DFT results

trigonal Sr3As2 (P-3m1) was studied in DFT-PBEsol, where its cell parameter a equals 5.213 Å, its unit-cell parameter c equals 6.730 Å, its crystal density equals 4.327 g/cm3, its avg. NN distance r_NN equals 3.135 Å and its minimum distance between any two atoms equals 3.084 Å.
tetragonal PuGe3 (P4/mmm) was studied in DFT-PBEsol, where its cell parameter a equals 4.195 Å and its unit-cell parameter c equals 4.131 Å.
Within DFT (r2SCAN), trigonal YSc3Zn8 (P3m1) is found to have a cell parameter a of 5.282 Å and a unit-cell parameter c of 8.502 Å.
Within DFT (r2SCAN), LaY4Au5 (P4/mmm) is found to have a cell parameter a of 3.617 Å, a unit-cell parameter c of 18.14 Å, a crystal density of 10.35 g/cm3, an avg. NN distance r_NN of 3.105 Å and a minimum distance between any two atoms of 3.048 Å.
Bi substituting for Si in Ti5Si3 (P63/mcm) (1 in 18) was studied in DFT (r2SCAN), where its cell parameter a equals 7.484 Å, its unit-cell parameter c equals 5.139 Å, its average distance from the dopant site to its 11 nearest neighbors equals 2.842 Å and its relative change in volume per atom equals 1.725 %.
A substitutional Fe impurity at the Si site in low cristobalite (SiO2) (25% Fe doping) was studied in DFT (r2SCAN), where its cell parameter a equals 4.897 Å, its unit-cell parameter c equals 7.136 Å, its average distance from the dopant site to its 4 nearest neighbors equals 1.774 Å and its relative change in volume per atom equals -1.273 %.
Al substituting for Si (site 3 of 5) in Sn3Si5Ge8 (Pm) (1 in 10) was studied in DFT (r2SCAN), where its cell parameter a equals 7.065 Å, its b-axis lattice constant equals 4.065 Å, its unit-cell parameter c equals 13.60 Å, its average distance from the dopant site to its 4 nearest neighbors equals 2.474 Å and its relative change in volume per atom equals 0.444 %.
A substitutional Hg impurity at the In site in zinc-blende InSb (substitution level 1/16) was studied in DFT (r2SCAN), where its cell parameter a equals 6.545 Å, its average distance from the dopant site to its 4 nearest neighbors equals 2.801 Å and its relative change in volume per atom equals -0.583 %.
AgCoF4 (Cmmm) was studied in hybrid DFT (HSE06) (remark: not the ground state), where its cell parameter a equals 7.429 Å, its b-axis lattice constant equals 7.509 Å, its unit-cell parameter c equals 3.102 Å, its crystal density equals 4.659 g/cm3, its avg. NN distance r_NN equals 1.982 Å and its minimum distance between any two atoms equals 1.813 Å.
Li substituting for Ni in W6PtNi (P4/mmm) (1 in 4) was studied in DFT (r2SCAN), where its cell parameter a equals 3.943 Å, its unit-cell parameter c equals 7.785 Å, its average distance from the dopant site to its 12 nearest neighbors equals 2.758 Å and its relative change in volume per atom equals 0.286 %.
La substituting for Sr in Sr2CoB2O6 (C2/m) (1 in 6) was studied in DFT (r2SCAN) (remark: not the ground state), where its cell parameter a equals 9.204 Å, its b-axis lattice constant equals 5.098 Å, its unit-cell parameter c equals 6.071 Å, its average distance from the dopant site to its 9 nearest neighbors equals 2.587 Å and its relative change in volume per atom equals 0.898 %.
CaFeCoC2 (I-4m2) was studied in DFT (r2SCAN), where its cell parameter a equals 3.398 Å and its unit-cell parameter c equals 9.960 Å.
A substitutional Zr impurity at the Mg site (11-fold site) in β′-Mg9Si5 (substitution level 1/18) was studied in DFT (r2SCAN), where its cell parameter a equals 7.159 Å, its unit-cell parameter c equals 12.25 Å, its average distance from the dopant site to its 11 nearest neighbors equals 3.058 Å and its relative change in volume per atom equals -0.524 %.
Co substituting for Ni in LaNi2Ga (R-3m) (1 in 16) was studied in DFT (r2SCAN), where its cell parameter a equals 4.171 Å, its unit-cell parameter c equals 14.49 Å, its average distance from the dopant site to its 10 nearest neighbors equals 2.704 Å and its relative change in volume per atom equals -0.103 %.
Zr2AuAg (I4/mmm) was studied in DFT (r2SCAN), where its cell parameter a equals 4.280 Å and its unit-cell parameter c equals 8.494 Å.
Within DFT (r2SCAN), a substitutional Si impurity at the As site in tetragonal In2AlAs2Sb (I-4m2) (substitution level 1/10) is found to have a cell parameter a of 4.280 Å, a unit-cell parameter c of 18.61 Å, an average distance from the dopant site to its 4 nearest neighbors of 2.507 Å and a relative change in volume per atom of -0.090 %.
Experimentally, CuAlO2 (P63/mmc) has a = 2.863, c = 11.314 Å. 2H delafossite CuAlO2 was studied in DFT (r2SCAN), where its cell parameter a equals 2.845 Å and its unit-cell parameter c equals 11.29 Å.
Within DFT (r2SCAN), LaScCu4 (P6/mmm) is found to have a cell parameter a of 4.257 Å, a unit-cell parameter c of 6.886 Å, a crystal density of 6.732 g/cm3, an avg. NN distance r_NN of 2.643 Å and an average distance between Cu and its 7 nearest neighbours of 2.644 Å.
A substitutional Zr impurity at the Hf site in cubic Hf3VC4 (Pm-3m) (substitution level 1/12) was studied in DFT (r2SCAN), where its cell parameter a equals 4.544 Å, its average distance from the dopant site to its 6 nearest neighbors equals 2.285 Å and its relative change in volume per atom equals 0.316 %.
monoclinic PdPtCu5 (Cm) was studied in DFT-PBEsol, where its cell parameter a equals 4.576 Å, its b-axis lattice constant equals 2.642 Å, its unit-cell parameter c equals 14.61 Å, its crystal density equals 11.71 g/cm3, its avg. NN distance r_NN equals 2.532 Å and its average distance between Pd and its 12 nearest neighbours equals 2.633 Å.
Within DFT-PBEsol, Zr substituting for Gd in RbGdTe4 (P4/nbm) (1 in 4) is found to have a cell parameter a of 6.734 Å, a unit-cell parameter c of 9.021 Å, an average distance from the dopant site to its 8 nearest neighbors of 3.000 Å and a relative change in volume per atom of -1.392 %.
A 2D sheet of NbPtSe2Te2 was studied in DFT (r2SCAN), where its cell parameter a equals 3.686 Å, its b-axis lattice constant equals 6.273 Å, its avg. NN distance r_NN equals 2.596 Å, its thickness between the outermost atoms equals 3.612 Å and its average distance between Se and its 3 nearest neighbours equals 2.590 Å.
A substitutional Cu impurity at the Rh site (next to 2 Al and 10 Rh) in cubic Rh7Al (Fm-3m) (substitution level 1/28) was studied in DFT (r2SCAN), where its cell parameter a equals 7.579 Å, its average distance from the dopant site to its 12 nearest neighbors equals 2.678 Å and its relative change in volume per atom equals -0.365 %.
Cd substituting for Al in BaAlBO3F2 (P-62c) (1 in 6) was studied in DFT (r2SCAN), where its cell parameter a equals 4.915 Å, its unit-cell parameter c equals 9.498 Å, its average distance from the dopant site to its 5 nearest neighbors equals 2.148 Å and its relative change in volume per atom equals 2.531 %.